DFT results

| crystal | symmetry | case | functional | remark | work function [eV] | observed |
|---|---|---|---|---|---|---|
| YTe2 | - | (100) film, about 11 Å thick, with Se for the outermost Te | LDA | - | 5.87 | - |
| SrZrPt2 | - | (110) film, about 10 Å thick (on the ordered crystal's own axes), with Ba for the outermost Sr | PBEsol | - | 2.70 | - |
| intermetallic MgSc$_{6}$Cu$_{5}$(010) surface | Cmmm | 6.9 Å film | HSE06 | - | 3.50 | - |
| ruthenium boride (RuB) | P$\bar{6}$m2 | (11$\bar{2}$0)-oriented surface, 7.1 Å film | WC | - | 4.45 | - |
| intermetallic CaLa$_{4}$Au$_{5}$(101) surface | P4/mmm | 10.8 Å film | r²SCAN+SOC | - | 3.29 | - |
| Ta2AuAl | I4/mmm | (100) surface, 5.8 Å film | PBEsol | - | 4.21 | - |
| rubidium oxide (RbO$_{8}$) | C2/m | (100)-oriented surface, 10.5 Å film | r2SCAN | - | 5.07 | - |
| molybdenum phosphide (MoP$_{2}$) | Cmc2$_{1}$ | (100)-oriented surface, 6.2 Å film | LDA | - | 4.59 | - |
| intermetallic TaMnPt$_{2}$(100) surface | I4/mmm | 3.9 Å film | BEEF-vdW | - | 4.87 | - |
| BaIr2 | P4332 | (001) surface, 10.0 Å film | PBEsol+SOC | - | 3.32 | - |
| TiRh3 | Pm-3m | (111) surface, 8.8 Å film | LDA | - | 5.07 | - |
| intermetallic PtNi$_{2}$Ga(100) surface | I$\bar{4}$m2 | 5.6 Å film | LDA | - | 5.23 | - |
| perovskite SrIrO3 | Pnma | (001) surface, 5.5 Å film | LDA | doubtful | 4.34 | SrIrO3 (orthorhombic perovskite, Pnma): work function 5.3 eV (film, XPS secondary electron cut-off) |
| IrAsTe(100) surface | Pmn2$_{1}$ | 5.9 Å film | TM | - | 4.89 | - |
| intermetallic EuCdPb(11$\bar{2}$0) surface | P6$_{3}$mc | 7.5 Å film | HSE06 | - | 3.76 | - |
| Mg6AuBi2 | P-62m | (10-10) surface, 13.2 Å film | PBEsol | - | 3.64 | - |
| intermetallic La$_{4}$InGa$_{2}$(10$\bar{1}$1) surface | R$\bar{3}$m | 4.5 Å film | HSE06 | - | 2.35 | - |
| Y$_{6}$AsSe$_{5}$(010) surface | C2/m | 18.1 Å film | PBEsol | - | 2.81 | - |
| Zr2CS MAX phase | P63/mmc | (11-20) surface, 8.5 Å film | LDA | - | 3.31 | - |
| V8Au | I4/mmm | (110) surface, 6.3 Å film | rev-vdW-DF2 | - | 4.75 | - |
| Ag9Cu | P4/m | (101) surface, 10.1 Å film | LDA | doubtful: the cell, or its vacuum, may be too small for this result | 4.30 | - |
| scandium antimonide (Sc$_{2}$Sb) | P4/nmm | (101)-oriented surface, 3.7 Å film | HSE06 | - | 2.23 | - |
| intermetallic Ni$_{2}$AuIn$_{4}$ | - | (10$\bar{1}$1)-oriented film, about 7 Å thick (on the ordered crystal's own axes), with Bi for the outermost In | SOGGA | - | 4.12 | - |
| Ta10Ge7 | P-31m | (11-20) surface, 7.7 Å film | PBEsol | - | 4.22 | - |
| Ti$_{2}$GeN(11$\bar{2}$0) surface | R$\bar{3}$m | 7.5 Å film | LDA | - | 3.44 | - |
| intermetallic TiAuAl(11$\bar{2}$0) surface | P6$_{3}$/mmc | 6.6 Å film | LDA | - | 4.86 | - |
| intermetallic Fe$_{2}$Pt(001) surface | I4$_{1}$/amd | 5.6 Å film | EV93 | - | 4.23 | - |
| barium zinc aluminum silicide (BaZnAlSi$_{2}$) | I$\bar{4}$m2 | (100)-oriented surface, 6.7 Å film | LDA | - | 3.61 | - |
| intermetallic Ru$_{2}$PtGa$_{3}$ | - | (010)-oriented film, about 13 Å thick ({110} on the underlying cubic axes), with Ir for the outermost Ru | rMS-RPBEl | - | 4.80 | - |
| intermetallic BaBi$_{5}$(100) surface | Immm | 5.1 Å film | WC | - | 3.73 | - |
| TaRh4Al5 | P4/mmm | (110) surface, 4.2 Å film | PBEsol | - | 4.64 | - |
| intermetallic PtAg$_{8}$(001) surface | I4/mmm | 8.0 Å film | r²SCAN+SOC | - | 4.32 | - |